With PBE0, we obtain for a neutral Se-on-W antisite in WMoSe4 (P-6m2) (24-atom cell) a calculated largest E_g near the Fermi energy of 0.392 eV and a calculated E_gap (HOMO-LUMO) of 0.000 eV. In experiments on Mo0.5W0.5Se2 (monolayer, P63/mmc), the optical gap is 1.65 eV (monolayer, 12 K, photoluminescence).

Calculations on a Te atom occupying a Se lattice site (site 3 of 4) in MgZn₄SSe₄ (Cm) (site fraction 1/12) with HSE06@PBE yield a calculated largest E_g near the Fermi energy of 2.096 eV and a calculated E_gap (HOMO-LUMO) of 2.096 eV.